Calculated properties

Co$_2$VO$_4$ (space group P4$_1$) | r²SCAN+U | theoretical least direct gap 1.23 eV
LiTl2BiF6 (space group Fm-3m) | r2SCAN meta-GGA | volume 16.2 Å³/atom
WNiIr (space group P21/m), compare: mixture | DFT (PBEsol) | volume in PBEsol 13.36 Å³ per atom | formation energy in PBEsol -0.232 eV per atom
BiU$_2$N$_2$ (space group I4/mmm) | r2SCAN meta-GGA | density 12.12 g/cm³ | energy above competing phases -126 meV/atom | cohesive energy 5.97 eV/atom | states at Fermi level 0.58 per eV per atom
monoclinic LiYO$_2$ | r2SCAN meta-GGA | density 4.09 g/cm³ | energy above competing phases 15 meV/atom | cohesive energy 6.00 eV/atom; vs expt.: LiYO2 (phase not stated): density = 4.12 g/cm³
FePd5H (space group P3) | r2SCAN meta-GGA | density 10.68 g/cm³ | cohesive energy 4.01 eV/atom | states at Fermi level 0.40 per eV per atom
Ca$_3$WO$_6$ (space group R-3) | r2SCAN meta-GGA | density 4.79 g/cm³ | cohesive energy 6.19 eV/atom
LiBaSF (space group P4/nmm) | HSE06 hybrid DFT | net moment 0.00 μB/atom
Pb$_5$Ta$_2$O$_8$I$_4$ (space group P1) | r²SCAN+rVV10 | volume 22.6 Å³/atom
La$_3$Zn (space group Pm-3m), (111) slab | r2SCAN meta-GGA | surface energy 0.75 J/m2
Li2ZnO2 (space group Pc) | r2SCAN meta-GGA | net moment 0.00 μB/atom
Sc$_2$Zr$_3$N$_6$ (space group C2/m) | r2SCAN meta-GGA | energy of formation -1.87 eV/atom
SrGe(BO$_3$)$_2$ (space group R-3) | AFQMC on cohesion (against r²SCAN) | correction by AFQMC to the cohesive energy -0.04 eV per atom
Ca2NCl (space group R-3m) | r2SCAN meta-GGA | density 2.84 g/cm³ | energy above competing phases -135 meV/atom | cohesive energy 4.39 eV/atom
Sr$_2$La$_2$CoW$_2$O$_{12}$ (space group R-3m) | r²SCAN+U | volume 12.7 Å³/atom
FeCo2Rh (space group Fm-3m) | r2SCAN meta-GGA | volume 12.2 Å³/atom
CsCaMgCl$_5$ (space group C2/c) | HSE06 hybrid DFT | theoretical least direct gap 6.69 eV
NbCoB (space group Pnma) | r2SCAN meta-GGA | largest atomic moment 0.32 μB | magnetisation 0.13 T | size of the spin polarisation at Fermi level 12 % | lead of parallel spins over the best other order 1 meV per magnetic atom
Sr$_3$(AsO$_4$)$_2$ (space group R-3m) | DFT (PBE) | density 4.78 g/cm³ | energy above competing phases -118 meV/atom | cohesive energy 5.02 eV/atom
NiAl(OH)$_6$ (space group P1) | r²SCAN+U+rVV10 | density 3.37 g/cm³ | energy above competing phases 53 meV/atom
Cu$_4$TiTe$_4$ (space group Amm2) | r2SCAN meta-GGA | volume 23.9 Å³/atom
ZrSnSe$_3$ (space group Pnma), start: r²SCAN | GW (G0W0@r²SCAN) | theoretical band gap 1.43 eV; vs expt.: band gap = 1.07 eV (orthorhombic needle-like phase, powder, diffuse reflectance)
La$_4$Zr$_3$O$_{12}$ (space group R3) | r2SCAN meta-GGA | density 6.19 g/cm³ | cohesive energy 7.19 eV/atom
Mo3Te3S (space group R-3) | r²SCAN+D4 | volume 24.4 Å³/atom
Tl$_4$YAgTe$_4$ (space group P2$_1$/m) | r²SCAN+rVV10 | shear modulus 10 GPa | Young's modulus 28 GPa
CsTlI2 (space group P4/mmm) | DFT (PBE) | net moment 0.00 μB/atom
Be(BF$_4$)F (space group Cmc2$_1$) | DD-r²SCANH | excess of the least direct gap over the band gap by DD-r2SCANH 0.00 eV
SrCoF$_4$ (space group C2/c) | PBE+U | density 4.18 g/cm³
NaGaH$_4$ (space group P3$_1$21) | r2SCAN meta-GGA | density 2.08 g/cm³ | energy above competing phases 9 meV/atom | cohesive energy 2.37 eV/atom
VIrPt2 (space group P4/mmm) | r2SCAN meta-GGA | largest atomic moment 1.36 μB | magnetisation 0.19 T | size of the spin polarisation at Fermi level 41 % | lead of parallel spins over the best other order 27 meV per magnetic atom
SrCd$_2$Sb$_2$ (space group P-3m1) | DFT (PBE) | net moment 0.00 μB/atom
ZnCrF$_6$ (space group R-3) | r2SCAN meta-GGA | energy of formation -2.69 eV/atom